According to r2SCAN+U, WMnSrO6 [P-1] has an E_f of -2.44 eV per atom.

At the r²SCAN level, Mn5SiB2 [I4/mcm] shows a mean atomic volume of 10.1 Å3/atom.

At the r²SCAN level, RhCrV4 [P63/mmc] (remark: the magnetic order is undecided) shows a maximum local magnetic moment of 0.36 Bohr magnetons, a magnetic polarization J of 0.07 T and a magnitude of the spin polarisation P at the Fermi energy of 26 %.

At the r²SCAN level, Mn4AlSnGe [Cm] shows a ρ_calc of 6.52 g/cc, an E_compound − E_competing phases of 81 meV per atom, a cohesive energy of 3.48 eV per atom and a DOS at E_F of 0.50 per eV per atom.

According to r²SCAN, CuNi2 [P-3m1] has a ρ_calc of 9.29 g/cc, an E_compound − E_competing phases of 37 meV per atom, a cohesive energy of 4.36 eV per atom and a DOS at E_F of 1.13 per eV per atom.

According to r²SCAN, NaPF6 (sodium hexafluorophosphate) [Fm-3m] has an E_f of -2.95 eV per atom.

At the r²SCAN level, CoMnB(102) surface [Pnma] shows an E_vac − E_F of 3.93 eV.

At the r²SCAN level, Mn3MoC [Pm-3m] shows a calculated energy band gap of 0.00 eV.

According to r2SCAN+rVV10, AlHg2AgSe4 [I-42m] has a mean atomic volume of 26.6 Å3/atom.

According to r²SCAN, VMg4O5 [R-3m] has a calculated energy band gap of 2.07 eV.

At the HSE level, Be4VNb3B4 [P-6m2] shows a calculated energy band gap of 0.00 eV.

At the r²SCAN level, NbGe3 [I4/mmm] shows a net magnetization of 0.00 μ_B/atom.

Experiment gives SrF2 (Fm-3m) a density of 4.24 g/cm³ (theoretical full density) and a cohesive energy of 5.28 eV per atom (heats of formation). According to r2SCAN+rVV10, cubic strontium fluoride has a ρ_calc of 4.36 g/cc, an E_compound − E_competing phases of -860 meV per atom and a cohesive energy of 5.52 eV per atom.

According to r2SCAN+rVV10, La2GeTe4 [C2/m] has a ρ_calc of 6.32 g/cc, an E_compound − E_competing phases of 84 meV per atom, a cohesive energy of 4.54 eV per atom and a DOS at E_F of 0.16 per eV per atom.

According to r²SCAN, SrRh2Ge4 [Pnma] has a ρ_calc of 7.33 g/cc, an E_compound − E_competing phases of 104 meV per atom, a cohesive energy of 4.53 eV per atom and a DOS at E_F of 0.37 per eV per atom.

According to r2SCAN+rVV10, Ti3CoSe6S2 [C2/m] has an E_f of -1.04 eV per atom.

At the r²SCAN level, CoFe3La2Ge4(131) surface [C222] shows an E_surf of 1.06 J/m^2.

At the r²SCAN level, IrCo3Zn2S8 [R-3m] shows a ρ_calc of 5.52 g/cc, an E_compound − E_competing phases of 21 meV per atom and a cohesive energy of 4.06 eV per atom.

At the r2SCAN+U level, FeCuTeO5F [Pna21] shows a net magnetization of 0.00 μ_B/atom.

According to r²SCAN, TiHf2N4 [I-42d] has a ρ_calc of 10.46 g/cc, an E_compound − E_competing phases of 155 meV per atom and a cohesive energy of 6.89 eV per atom.

According to r2SCAN+rVV10, V6KSe8 [P1] has an E_f of -1.10 eV per atom.

At the GGA-PBEsol level, GaCuPd5CoS2 [C222] (remark: the magnetic order is undecided) shows a maximum local magnetic moment of 0.84 Bohr magnetons, a magnetic polarization J of 0.00 T, a magnitude of the spin polarisation P at the Fermi energy of 0.00 % and a min(E_non-FM) − E_FM of -2 meV per magnetic atom.

As measured, CuAl2O4 (Fd-3m) has a volume of 9.40 Å³/atom (diffraction). At the r2SCAN+U+rVV10 level, CuAl2O4 (copper aluminate) [C2/m] shows a mean atomic volume of 10.9 Å3/atom.

According to r²SCAN, MoCu5O4 [P4/mmm] has an E_f of -0.69 eV per atom.